- AuMo4GeC2 (No. 187): SevenNet-0 (machine-learned potential) Voigt–Reuss–Hill shear modulus 59.16 GPa, Young's modulus E in the Hill approximation 157.9 GPa, elastic constant C11 238.7 GPa, elastic constant C12 114.2 GPa, elastic constant C13 118.3 GPa, elastic constant C33 256.8 GPa
- CdSiCl6 (No. 148): SevenNet-0+D3(BJ) (machine-learned potential) Voigt–Reuss–Hill shear modulus 13.21 GPa, Young's modulus E in the Hill approximation 34.44 GPa, elastic constant C11 45.98 GPa, elastic constant C12 19.88 GPa, elastic constant C13 17.44 GPa, elastic constant C33 62.75 GPa
- Pt2Cu3Al2 intermetallic (No. 160): EAM (force field) (remark: doubtful: it relaxed to a cell whose proportions differ from the given one's by over 8%) Voigt–Reuss–Hill shear modulus 39.88 GPa, Young's modulus E in the Hill approximation 108.6 GPa, elastic constant C11 209.1 GPa, elastic constant C12 113.4 GPa, elastic constant C13 84.90 GPa, elastic constant C33 200.2 GPa
- ytterbium bromide (YbBr2) (No. 58): GGA-PBEsol (remark: 4f levels left out) Voigt–Reuss–Hill shear modulus 12.35 GPa, Young's modulus E in the Hill approximation 31.57 GPa, VRH Poisson's ratio 0.278, polycrystalline P-wave velocity 2.588 km/s, polycrystalline transverse sound velocity 1.434 km/s
- Ta2Pd intermetallic (No. 140): EAM (force field) Voigt–Reuss–Hill shear modulus 60.24 GPa, Young's modulus E in the Hill approximation 165.8 GPa, elastic constant C11 303.4 GPa, elastic constant C12 232.5 GPa, elastic constant C13 173.3 GPa, elastic constant C33 271.6 GPa
- sodium calcium beryllium fluoride (Na2CaBe2F8) (No. 166): PET-MAD-S 1.6 (machine-learned potential) Voigt–Reuss–Hill shear modulus 21.92 GPa, Young's modulus E in the Hill approximation 58.79 GPa, elastic constant C11 94.03 GPa, elastic constant C12 43.56 GPa, elastic constant C13 36.89 GPa, elastic constant C33 135.6 GPa
- NbRhAl5 intermetallic (No. 123): PET-OMAD-S (machine-learned potential) Voigt–Reuss–Hill shear modulus 64.34 GPa, Young's modulus E in the Hill approximation 164.5 GPa, elastic constant C11 200.5 GPa, elastic constant C12 79.74 GPa, elastic constant C13 82.67 GPa, elastic constant C33 226.1 GPa
- Y3Ag2Al7 intermetallic (No. 166): PET-MAD-S 1.6 (machine-learned potential) Voigt–Reuss–Hill shear modulus 49.42 GPa, Young's modulus E in the Hill approximation 122.7 GPa, elastic constant C11 141.7 GPa, elastic constant C12 39.04 GPa, elastic constant C13 52.21 GPa, elastic constant C33 143.9 GPa
- silver mercury gallium telluride (AgHg2GaTe4) (No. 82): MACE-MPA-0 (machine-learned potential) Voigt–Reuss–Hill shear modulus 13.10 GPa, Young's modulus E in the Hill approximation 34.88 GPa, elastic constant C11 44.95 GPa, elastic constant C12 29.09 GPa, elastic constant C13 29.48 GPa, elastic constant C33 44.17 GPa
- YPt2Pb intermetallic (No. 194): PET-OMat-S (machine-learned potential) Voigt–Reuss–Hill shear modulus 28.03 GPa, Young's modulus E in the Hill approximation 77.37 GPa, elastic constant C11 151.3 GPa, elastic constant C12 115.9 GPa, elastic constant C13 74.57 GPa, elastic constant C33 145.1 GPa
- Cu4Ru2NiAl9 intermetallic (No. 99): PET-OMat-S (machine-learned potential) Voigt–Reuss–Hill shear modulus 28.65 GPa, Young's modulus E in the Hill approximation 79.97 GPa, elastic constant C11 217.2 GPa, elastic constant C12 58.55 GPa, elastic constant C13 116.2 GPa, elastic constant C33 139.3 GPa
- CsCl-type CoTi: SevenNet-0 (machine-learned potential) Voigt–Reuss–Hill shear modulus 32.15 GPa, Young's modulus E in the Hill approximation 90.73 GPa, elastic constant C11 191.1 GPa, elastic constant C12 160.1 GPa, elastic constant C44 52.18 GPa, VRH Poisson's ratio 0.411 [expt.: shear modulus 54 GPa, Young's modulus 143 GPa, C11 203 GPa (rectangular parallelepiped resonance), C12 129 GPa (rectangular parallelepiped resonance), C44 68 GPa (rectangular parallelepiped resonance)]
- CoPd2Ni2 intermetallic (No. 107): PET-OMat-S (machine-learned potential) Voigt–Reuss–Hill shear modulus 74.95 GPa, Young's modulus E in the Hill approximation 196.9 GPa, elastic constant C11 299.3 GPa, elastic constant C12 88.79 GPa, elastic constant C13 145.5 GPa, elastic constant C33 228.8 GPa
- V2Ir intermetallic (No. 139): PET-OMat-S (machine-learned potential) Voigt–Reuss–Hill shear modulus 77.65 GPa, Young's modulus E in the Hill approximation 209.2 GPa, elastic constant C11 288.8 GPa, elastic constant C12 220.5 GPa, elastic constant C13 167.6 GPa, elastic constant C33 361.8 GPa
- Nb4V2Mo3 intermetallic (No. 164): PET-OMat-S (machine-learned potential) Voigt–Reuss–Hill shear modulus 32.46 GPa, Young's modulus E in the Hill approximation 92.20 GPa, elastic constant C11 230.6 GPa, elastic constant C12 166.3 GPa, elastic constant C13 176.4 GPa, elastic constant C33 235.1 GPa
- Ga4B3As7 (No. 160): PET-OMAD-S+D3(BJ) (machine-learned potential) Voigt–Reuss–Hill shear modulus 50.33 GPa, Young's modulus E in the Hill approximation 126.6 GPa, elastic constant C11 150.9 GPa, elastic constant C12 48.18 GPa, elastic constant C13 48.22 GPa, elastic constant C33 200.0 GPa
- NbNi7 intermetallic (No. 225): r2SCAN meta-GGA (remark: doubtful) Voigt–Reuss–Hill shear modulus 86.20 GPa, Young's modulus E in the Hill approximation 228.5 GPa, elastic constant C11 281.4 GPa, elastic constant C12 186.0 GPa, elastic constant C44 128.1 GPa, VRH Poisson's ratio 0.325
- VNb6Au intermetallic (No. 38): PET-MAD-S 1.6 (machine-learned potential) Voigt–Reuss–Hill shear modulus 42.06 GPa, Young's modulus E in the Hill approximation 115.0 GPa, VRH Poisson's ratio 0.368, polycrystalline P-wave velocity 4.580 km/s, polycrystalline transverse sound velocity 2.095 km/s, Debye temperature from elastic constants 271.1 K
- BaAg2Ga3 (P6/mmm): PET-OMAD-S (machine-learned potential) Voigt–Reuss–Hill shear modulus 30.57 GPa, Young's modulus E in the Hill approximation 78.61 GPa, elastic constant C11 97.40 GPa, elastic constant C12 40.38 GPa, elastic constant C13 39.58 GPa, elastic constant C33 118.4 GPa
- NbSrNO2 (No. 99): GGA-PBEsol Voigt–Reuss–Hill shear modulus 61.74 GPa, Young's modulus E in the Hill approximation 156.1 GPa, total energy with respect to the Ima2 structure 34.31 meV/atom, VRH Poisson's ratio 0.264, polycrystalline P-wave velocity 5.892 km/s
- niobium arsenide (NbAs) (No. 109): rev-vdW-DF2 Voigt–Reuss–Hill shear modulus 87.48 GPa, Young's modulus E in the Hill approximation 222.2 GPa, elastic constant C11 265.6 GPa, elastic constant C12 137.4 GPa, elastic constant C13 110.5 GPa, elastic constant C33 215.8 GPa
- ordered Hf0.5Zr0.5Ta3Ge2 (No. 38): PET-OMat-S (machine-learned potential) Voigt–Reuss–Hill shear modulus 42.62 GPa, Young's modulus E in the Hill approximation 117.8 GPa, VRH Poisson's ratio 0.382, polycrystalline P-wave velocity 4.195 km/s, polycrystalline transverse sound velocity 1.832 km/s, Debye temperature from elastic constants 235.3 K
- ordered WS0.5Se1.25Te0.25 (No. 156): GFN1-xTB (tight binding) Voigt–Reuss–Hill shear modulus 45.44 GPa, Young's modulus E in the Hill approximation 110.0 GPa, elastic constant C11 198.2 GPa, elastic constant C12 19.62 GPa, elastic constant C13 16.07 GPa
- ZnBeSi2P4 (No. 39): PET-MAD-S 1.6 (machine-learned potential) Voigt–Reuss–Hill shear modulus 58.54 GPa, Young's modulus E in the Hill approximation 143.2 GPa, Γ-point frequency of the computational cell's topmost phonon branch 584.3 cm⁻¹, total-energy difference E − E(ordered I-4) 37.61 meV/atom, VRH Poisson's ratio 0.223, polycrystalline P-wave velocity 7.452 km/s
- Ir2PtAl3 intermetallic (No. 65): GGA-PBEsol Voigt–Reuss–Hill shear modulus 115.0 GPa, Young's modulus E in the Hill approximation 296.1 GPa, VRH Poisson's ratio 0.287, polycrystalline P-wave velocity 5.374 km/s, polycrystalline transverse sound velocity 2.937 km/s, Debye temperature from elastic constants 407.5 K
- NbPd3Pt5 intermetallic (No. 44): MACE-MPA-0 (machine-learned potential) Voigt–Reuss–Hill shear modulus 77.19 GPa, Young's modulus E in the Hill approximation 208.3 GPa, VRH Poisson's ratio 0.349, polycrystalline P-wave velocity 4.518 km/s, polycrystalline transverse sound velocity 2.173 km/s, Debye temperature from elastic constants 290.7 K
- MgYRh2Sn2 intermetallic (No. 164), at the lattice parameters of MgYRh2Ge2: MACE-MPA-0 (machine-learned potential) Voigt–Reuss–Hill shear modulus 53.87 GPa, Young's modulus E in the Hill approximation 146.3 GPa, elastic constant C11 275.4 GPa, elastic constant C12 138.8 GPa, elastic constant C13 138.2 GPa, elastic constant C33 193.1 GPa
- Fe3Mo intermetallic (No. 223): PET-OMat-S (machine-learned potential) Voigt–Reuss–Hill shear modulus 87.32 GPa, Young's modulus E in the Hill approximation 228.3 GPa, elastic constant C11 414.4 GPa, elastic constant C12 89.13 GPa, elastic constant C44 56.05 GPa, VRH Poisson's ratio 0.307
- Be2Cd3SSe4 (No. 160): MACE-MPA-0 (machine-learned potential) Voigt–Reuss–Hill shear modulus 18.62 GPa, Young's modulus E in the Hill approximation 50.29 GPa, elastic constant C11 79.75 GPa, elastic constant C12 40.71 GPa, elastic constant C13 37.14 GPa, elastic constant C33 120.7 GPa
- titanium tantalum molybdenum germanide (Ti2TaMoGe2) (No. 26): PET-OMat-S (machine-learned potential) Voigt–Reuss–Hill shear modulus 91.20 GPa, Young's modulus E in the Hill approximation 230.6 GPa, VRH Poisson's ratio 0.265, polycrystalline P-wave velocity 5.726 km/s, polycrystalline transverse sound velocity 3.240 km/s, Debye temperature from elastic constants 421.4 K
- La2SnCl2 (R-3m): optPBE-vdW Voigt–Reuss–Hill shear modulus 12.41 GPa, Young's modulus E in the Hill approximation 31.60 GPa, elastic constant C11 65.39 GPa, elastic constant C12 19.95 GPa, elastic constant C13 12.56 GPa
- lanthanum titanium aluminum oxide (La3TiAl2O9) (No. 164): MACE-MPA-0 (machine-learned potential) Voigt–Reuss–Hill shear modulus 104.7 GPa, Young's modulus E in the Hill approximation 266.6 GPa, elastic constant C11 344.5 GPa, elastic constant C12 125.6 GPa, elastic constant C13 118.7 GPa, elastic constant C33 349.3 GPa